{"formula": "rhombohedral Zn₂SnSiO₆", "sg": "R3", "case": "+3% (0001) biaxial strain", "xc": "mBJ", "computed smallest direct gap [eV]": 3.510}
{"formula": "orthorhombic NbZr₃Se₈", "sg": "Pmm2", "case": "in the NbMo₃Se₈ lattice", "xc": "PBE+D3(BJ)", "density of states within about 0.4 eV of the Fermi level [states/eV per atom]": 0.650}
{"formula": "monoclinic tungsten(VI) oxide", "sg": "P2₁/c", "experiment": "a = 7.297, b = 7.528, c = 7.68 Å (monoclinic, powder, P21/n setting, XRD Rietveld refinement, on the paper's own axes), density 7.16 g/cm³", "xc": "PBEsol", "lattice constant a [Å]": 7.619, "lattice constant b [Å]": 7.500, "lattice constant c [Å]": 7.699, "density [g/cm³]": 7.002, "mean distance to the nearest neighbour [Å]": 1.809, "β of the conventional cell [°]": 90.37}
{"formula": "monoclinic Li₂H₂SbCl", "sg": "Pm", "xc": "PBE", "mean distance from the Sb site to its first shell of neighbours [Å]": 1.729}
{"formula": "orthorhombic chromium niobate", "sg": "Cmmm", "case": "+0.75% [010] uniaxial strain", "xc": "HSE06", "net magnetic moment [μB/atom]": 0.50}
{"formula": "wurtzite boron nitride", "experiment": "BN (hexagonal (layered), P63/mmc): smallest direct gap 6.42 eV (film, 300 K, photocurrent excitation spectroscopy)", "xc": "PW91", "computed smallest direct gap [eV]": 8.336}
{"formula": "GdLaO3", "sg": "P3m1", "xc": "SevenNet-0 (machine-learned potential)", "formation energy [eV/atom]": -3.46}
{"formula": "monoclinic Pb₃GeSi₂N₈", "sg": "Pm", "xc": "RPBE", "remark": "doubtful: the gap is so narrow that the bands may be crossed or inverted", "computed smallest direct gap [eV]": 0.135}
{"formula": "tetragonal LaMn₄Al₈", "sg": "I4/mmm", "case": "-2.25% (001) biaxial strain", "xc": "LDA", "net magnetic moment [μB/atom]": 0.68}
{"formula": "Zn2Ge2N3Cl3", "sg": "R3", "xc": "r²SCAN", "hole mass (harmonic mean over directions) [m_e]": 1.371}
{"formula": "tetragonal ordered HgS₀.₆Se₀.₄", "sg": "I-4m2", "case": "in the Cd₅S₃Se₂ lattice", "xc": "PET-OMat-S (machine-learned potential)", "elastic constant C44 [GPa]": 23.59, "Poisson's ratio (Hill average)": 0.368, "longitudinal speed of sound in a polycrystal [km/s]": 3.120, "transverse speed of sound in a polycrystal [km/s]": 1.424, "elastic Debye temperature [K]": 158.1}
{"formula": "B2 PdMn", "sg": "Pm-3m", "experiment": "a = 3.15 Å (diffraction)", "xc": "PBEsol", "remark": "not the ground state", "density [g/cm³]": 9.252, "mean distance to the nearest neighbour [Å]": 2.660, "lattice constant a [Å]": 3.071, "mean distance from the Pd site to its 8 nearest neighbours [Å]": 2.660}
{"formula": "antimony(III) telluride", "case": "two-dimensional (2D) nanosheet, in-plane εxx = εyy = -1%", "xc": "HSE06@PBE", "electron affinity [eV]": 3.71}
{"formula": "trigonal Mn₂NiS₂Se", "sg": "P3m1", "case": "-1% (11-20) biaxial strain", "xc": "PBEsol", "remark": "doubtful", "volume [Å³/atom]": 14.9}
{"formula": "Ge2TeSe", "sg": "Pmc21", "case": "+2.4% biaxial strain in the (001) plane", "xc": "rVV10", "lowest optical phonon at the zone centre (negative if imaginary) [cm⁻¹]": 17.82}
{"formula": "ZnSnN2", "sg": "R-3m", "xc": "r²SCAN", "remark": "doubtful", "hole mass (harmonic mean over directions) [m_e]": 0.633}
{"formula": "cubic calcium zirconate", "xc": "PW91", "remark": "doubtful", "hole mass (harmonic mean over directions) [m_e]": 1.295}
{"formula": "WSSe", "case": "two-dimensional (2D) nanosheet, in-plane uniaxial ε = +3%, ⊥ shortest lattice translation, other dimensions kept constant", "xc": "PBEsol", "mean electron effective mass [m_e]": 0.33}
{"formula": "Heusler YAu₂In", "experiment": "a = 6.905 Å (diffraction)", "xc": "PBE", "density [g/cm³]": 11.56, "mean distance to the nearest neighbour [Å]": 3.032, "lattice constant a [Å]": 7.003, "mean distance from the Y site to its 8 nearest neighbours [Å]": 3.032}
{"formula": "2H-gallium antimonide", "case": "-1% (0001) biaxial strain", "xc": "vdW-DF-C09", "energy relative to the unstrained cell [meV/atom]": 2.301, "mean in-plane stress, positive in tension [GPa]": -1.238}
{"formula": "Ni3Pt", "sg": "P-6m2", "case": "on the lattice of Ni3Fe", "xc": "WC", "density of states within about 0.2 eV of the Fermi level [states/eV per atom]": 1.848, "mean Fermi velocity [10⁵ m/s]": 2.226, "spin polarisation near the Fermi level [%]": -78.13, "largest spin moment on one atom [μB]": 0.694}
{"formula": "BeAl₂S₄", "case": "two-dimensional (2D) nanosheet", "xc": "HSE06@PBE", "computed band gap [eV]": 2.77}
{"formula": "Sc2InAlGaN5", "sg": "Cm", "xc": "PBE", "shortest distance from Ga to its first shell of neighbours [Å]": 2.040, "longest distance from Ga to its first shell of neighbours [Å]": 2.127}
{"formula": "Ba2ZrHfO6", "sg": "P4/mmm", "case": "on the lattice of Pb2ZrHfO6", "xc": "PBE", "mean distance to the nearest neighbour [Å]": 2.258, "mean distance from the Ba site to its 12 nearest neighbours [Å]": 2.953}